Volume: theory against experiment

Al2(HPO3)3 (P63/m). In the lab it is 11.14 Å³/atom (293 K, diffraction) and 11.26 Å³/atom (291 K, diffraction). Calculations give 11.78 Å³/atom with MACE-MPA-0 (machine-learned potential), 11.23 Å³/atom with DFT (r2SCAN), 11.85 Å³/atom with DFT (PBE) and 10.89 Å³/atom with r2SCAN+rVV10.

C18H10Cl2N4O4 (P-1). In the lab it is 10.88 Å³/atom (293 K, diffraction) and 10.95 Å³/atom (293 K, diffraction). Calculations give 10.17 Å³/atom with r2SCAN+rVV10.

Th3P4-type Th3Sb4. Measurements give 29.51 Å³/atom (diffraction). Calculations give 30.28 Å³/atom with DFT (r2SCAN), 29.06 Å³/atom with HSEsol, 30.12 Å³/atom with r2SCANh, 29.74 Å³/atom with hybrid DFT (HSE06) and 29.88 Å³/atom with r2SCAN+rVV10.

C9H17NO6 (P21). Experiment gives 8.29 Å³/atom (293 K, diffraction). Calculations give 7.68 Å³/atom with r2SCAN+rVV10.